| Crystal | Space group | Case | Method | Result | measured |
|---|---|---|---|---|---|
| SbTe4 | P4/mcc | - | PBE | density 6.200 g/cm³; mean distance to the nearest neighbour 2.932 Å; lattice constant a 6.475 Å; lattice constant c 8.077 Å; mean distance from Sb to its 8 nearest neighbours 3.241 Å | - |
| HfNb2S8Zr | P2/m | - | PBE+D3(BJ) | density 4.997 g/cm³; mean distance to the nearest neighbour 2.486 Å; lattice constant a 6.008 Å; lattice constant b 3.446 Å; lattice constant c 11.43 Å; β of the conventional cell 90.14 ° | - |
| CNTa2 | P-6m2 | superlattice with 1/1 periodicity | PBE | density 14.31 g/cm³; mean distance to the nearest neighbour 2.249 Å; lattice constant a 3.004 Å; lattice constant c 5.763 Å; mean distance from N to its 6 nearest neighbours 2.267 Å; mean distance from C to its 6 nearest neighbours 2.242 Å | - |
| Ba2BrF2I | P4mm | superlattice with 1/1 periodicity | PBEsol | density 5.384 g/cm³; mean distance to the nearest neighbour 2.921 Å; lattice constant a 4.520 Å; lattice constant c 7.843 Å; mean distance from I to its 18 nearest neighbours 3.920 Å; mean distance from Br to its 18 nearest neighbours 3.847 Å | - |
| CaFe2O4Sr | P4/mmm | superlattice with 2/2 periodicity | PBEsol | density 5.209 g/cm³; mean distance to the nearest neighbour 2.058 Å; lattice constant a 3.809 Å; lattice constant c 13.33 Å; mean distance from Sr to its 8 nearest neighbours 2.602 Å; mean distance from Ca to its 8 nearest neighbours 2.462 Å | - |
| CN2Nb2Ti | Pm | - | r2SCAN | density 6.675 g/cm³; mean distance to the nearest neighbour 2.091 Å; lattice constant a 5.124 Å; lattice constant b 2.892 Å; lattice constant c 5.260 Å; β of the conventional cell 119.1 ° | - |
| zinc-blende GaAs | F-43m | - | PBE | density 5.059 g/cm³; mean distance to the nearest neighbour 2.489 Å; lattice constant a 5.748 Å; mean distance from As to its 4 nearest neighbours 2.489 Å | density = 5.32 g/cm³ (cubic, 298 K), a = 5.65 Å (300 K) |
| FeCoB2 | Pmma | 1 + 1 superlattice | PBE | density 7.201 g/cm³; mean distance to the nearest neighbour 1.966 Å; lattice constant a 3.006 Å; lattice constant b 2.860 Å; lattice constant c 7.318 Å; mean distance from Co to its 7 nearest neighbours 2.118 Å | - |
| Ga4Sb3P | P-43m | - | r2SCAN | density 5.291 g/cm³; mean distance to the nearest neighbour 2.512 Å; lattice constant a 5.962 Å; mean distance from Ga to its 4 nearest neighbours 2.584 Å | - |
| ordered LiBr0.5Cl0.5 | R-3m | superlattice with 1/1 periodicity | PBE | density 2.823 g/cm³; mean distance to the nearest neighbour 2.646 Å; lattice constant a 3.775 Å; lattice constant c 18.48 Å; mean distance from Cl to its 6 nearest neighbours 2.623 Å; mean distance from Br to its 6 nearest neighbours 2.716 Å | - |
| BiPdPtSn | P3m1 | superlattice with 3/3 periodicity | PBE | density 11.80 g/cm³; mean distance to the nearest neighbour 2.788 Å; lattice constant a 4.264 Å; lattice constant c 16.88 Å; mean distance from Pd to its 8 nearest neighbours 2.835 Å; mean distance from Pt to its 8 nearest neighbours 2.824 Å | - |
| GeTeTh | I4/mmm | - | r2SCAN | density 8.715 g/cm³; mean distance to the nearest neighbour 3.104 Å; lattice constant a 4.231 Å; lattice constant c 18.41 Å; mean distance from Ge to its 8 nearest neighbours 3.041 Å | GeTeTh (tetragonal): density = 8.97 g/cm³ (powder, X-ray density) |
| zinc-blende GaP | - | - | PBEsol | density 4.165 g/cm³; mean distance to the nearest neighbour 2.354 Å; lattice constant a 5.435 Å; mean distance from Ga to its 4 nearest neighbours 2.354 Å | density = 4.1 g/cm³, a = 5.451 Å (zincblende, 298 K) |
| IrPt | P-6m2 | superlattice with 1/1 periodicity | PBEsol | density 22.05 g/cm³; mean distance to the nearest neighbour 2.739 Å; lattice constant a 2.739 Å; lattice constant c 4.490 Å; mean distance from Ir to its 12 nearest neighbours 2.742 Å; mean distance from Pt to its 12 nearest neighbours 2.742 Å | - |
| PtAu | P4/mmm | 1 + 1 superlattice | PBE | density 19.48 g/cm³; mean distance to the nearest neighbour 2.840 Å; lattice constant a 2.840 Å; lattice constant c 4.144 Å; mean distance from Pt to its 12 nearest neighbours 2.870 Å; mean distance from Au to its 12 nearest neighbours 2.870 Å | - |
| Co2Ni2PdPt | P3m1 | superlattice with 2/2 periodicity | PBEsol | density 12.20 g/cm³; mean distance to the nearest neighbour 2.479 Å; lattice constant a 2.610 Å; lattice constant c 24.77 Å; mean distance from Pd to its 12 nearest neighbours 2.615 Å; mean distance from Pt to its 12 nearest neighbours 2.624 Å | - |
| MoWO6 | P4mm | 1 + 1 superlattice | r2SCAN | density 5.553 g/cm³; mean distance to the nearest neighbour 1.804 Å; lattice constant a 5.277 Å; lattice constant c 4.036 Å; mean distance from W to its 5 nearest neighbours 1.862 Å; mean distance from Mo to its 5 nearest neighbours 1.853 Å | - |
| AgNaO | P4/nmm | superlattice with 1/1 periodicity | PBEsol | density 5.622 g/cm³; mean distance to the nearest neighbour 2.390 Å; lattice constant a 3.905 Å; lattice constant c 5.689 Å; mean distance from Na to its 4 nearest neighbours 2.332 Å; mean distance from Ag to its 4 nearest neighbours 2.505 Å | - |
| N2WZr | P-6m2 | - | PBEsol | density 11.46 g/cm³; mean distance to the nearest neighbour 2.195 Å; lattice constant a 2.931 Å; lattice constant c 5.900 Å; mean distance from Zr to its 6 nearest neighbours 2.354 Å | - |
| AuBi4PdSn4 | C2 | superlattice with 1/1 periodicity | r2SCAN | density 9.893 g/cm³; mean distance to the nearest neighbour 2.865 Å; lattice constant a 6.649 Å; lattice constant b 12.21 Å; lattice constant c 6.674 Å; β of the conventional cell 90.75 ° | - |
| AlGaIn4N6 | Pm | superlattice with 1/1 periodicity | PBEsol | density 6.354 g/cm³; mean distance to the nearest neighbour 2.025 Å; lattice constant a 5.878 Å; lattice constant b 3.394 Å; lattice constant c 8.385 Å; β of the conventional cell 90.03 ° | - |
| C15 HfZn2 | Fd-3m | - | PBE | density 10.36 g/cm³; mean distance to the nearest neighbour 2.747 Å; lattice constant a 7.346 Å; mean distance from Hf to its 16 nearest neighbours 3.079 Å | a = 7.32 Å (diffraction) |
| diamond-cubic Ge | - | - | PBE | density 5.030 g/cm³; mean distance to the nearest neighbour 2.497 Å; lattice constant a 5.767 Å; mean distance from Ge to its 4 nearest neighbours 2.497 Å | density = 5.323 g/cm³ (at STP), a = 5.66 Å (diamond) |
| Ge2HfSi2Ti2Zr | Pm | superlattice with 1/1 periodicity | r2SCAN | density 7.082 g/cm³; mean distance to the nearest neighbour 2.574 Å; lattice constant a 5.196 Å; lattice constant b 3.753 Å; lattice constant c 6.817 Å; β of the conventional cell 90.12 ° | - |
| low-cristobalite AlO4P | C222_1 | - | LDA | density 2.359 g/cm³; mean distance to the nearest neighbour 1.561 Å; lattice constant a 7.034 Å; lattice constant b 7.040 Å; lattice constant c 6.933 Å; mean distance from Al to its 4 nearest neighbours 1.733 Å | density = 2.28 g/cm³ (orthorhombic (pseudotetragonal), calculated from X-ray cell), a = 5.01 Å (C30 type, on the paper's own axes) |
| LaO3Y | P-3m1 | superlattice with 2/2 periodicity | PBEsol | density 6.279 g/cm³; mean distance to the nearest neighbour 2.338 Å; lattice constant a 3.783 Å; lattice constant c 11.77 Å; mean distance from La to its 7 nearest neighbours 2.479 Å; mean distance from Y to its 7 nearest neighbours 2.391 Å | - |
| IPTi2 | P-6m2 | - | PBE | density 5.572 g/cm³; mean distance to the nearest neighbour 2.605 Å; lattice constant a 3.510 Å; lattice constant c 7.085 Å; mean distance from I to its 6 nearest neighbours 2.891 Å | - |
| CNNbZr | P4mm | superlattice with 4/4 periodicity | PBE | density 7.406 g/cm³; mean distance to the nearest neighbour 2.248 Å; lattice constant a 3.220 Å; lattice constant c 18.18 Å; mean distance from N to its 6 nearest neighbours 2.275 Å; mean distance from C to its 6 nearest neighbours 2.276 Å | - |
| Cd2SSeTeZn | Pmn2_1 | superlattice with 2/2 periodicity | PBE | density 5.159 g/cm³; mean distance to the nearest neighbour 2.572 Å; lattice constant a 4.287 Å; lattice constant b 8.697 Å; lattice constant c 18.26 Å; mean distance from S to its 4 nearest neighbours 2.557 Å | - |
| ordered Sn0.5Ge0.5Se2 | P-3m1 | superlattice with 2/2 periodicity | PBE+D3(BJ) | density 5.937 g/cm³; mean distance to the nearest neighbour 2.661 Å; lattice constant a 3.747 Å; lattice constant c 23.33 Å; mean distance from Sn to its 6 nearest neighbours 2.707 Å; mean distance from Ge to its 6 nearest neighbours 2.617 Å | - |
| HfS2Te2Zr | Pm | - | PBE+D3(BJ) | density 6.464 g/cm³; mean distance to the nearest neighbour 2.646 Å; lattice constant a 6.232 Å; lattice constant b 3.745 Å; lattice constant c 6.483 Å; β of the conventional cell 90.01 ° | - |
| Se2Zr | P-3m1 | - | PBE+D3(BJ) | density 5.708 g/cm³; mean distance to the nearest neighbour 2.681 Å; lattice constant a 3.730 Å; lattice constant c 6.017 Å; mean distance from Zr to its 6 nearest neighbours 2.681 Å | density = 5.48 g/cm³ (hexagonal), a = 3.772, c = 6.125 Å (C6) |